At the PBE+D2 level, CuFeC2O6 (space group R-3) ((0001) biaxial strain, ε∥ = -2.25%, ε⊥ = 0) shows a largest spin moment on one atom of 3.656 μB.
According to GLLB-SC, Zn3S2Se (space group Cc) (-2.4% axial strain in the [100] direction) has a calculated smallest direct gap of 3.370 eV.
According to PBE, TaC2 (space group P6/mmm) has a volume of 9.2 Å³ per atom.
At the r2SCAN level, Ti3PdSi4 (space group Pm) shows a density of states within about 0.2 eV of the Fermi level of 0.606 states/eV per atom.
At the PW91 level, PtPdSi2 (space group Pmc21) (under biaxial strain of +3.6% in the (010) plane) shows a density of states within about 0.2 eV of the Fermi level of 0.251 states/eV per atom.
According to rev-vdW-DF2, WVS2Te2 (space group P-6m2) (on the lattice of WMoS2Te2) has a mean distance to the nearest neighbour of 2.563 Å and a mean distance from the V site to its 6 nearest neighbours of 2.670 Å.
At the LDA level, TiRuO4 (space group P21/c) (under biaxial strain of +3% in the (010) plane) shows a density of states within about 0.4 eV of the Fermi level of 0.680 states/eV per atom and a largest spin moment on one atom of 0.000 μB.
In experiments on PbF2 (Fm-3m), the highest zone-centre phonon is 257 cm⁻¹ (300 K, Raman scattering). According to PBE, PbF2 (lead(II) fluoride) (space group Fm-3m) (remark: without LO-TO splitting) has a top optical phonon of 237 cm⁻¹.
At the PET-OMAD-S (machine-learned potential) level, Hg4SnGeSe8 (space group C2) (+3.6% strain along [010], no Poisson relaxation) shows an energy relative to the unstrained cell of 4.333 meV/atom and a uniaxial stress, positive in tension of 1.327 GPa.
According to optB88-vdW, Bi2RuAlO6 (space group P4/mmm) has a density of states within about 0.2 eV of the Fermi level of 0.370 states/eV per atom.
According to PBE+D3(BJ), Au2BrF (space group I41md) has a lowest optical phonon at the zone centre (negative if imaginary) of 45.31 cm⁻¹.
According to PBEsol, NaCO2 (space group P21/c) (+0.5% axial strain in the [010] direction) has an energy relative to the unstrained cell of 0.047 meV/atom and a uniaxial stress, positive in tension of 0.387 GPa.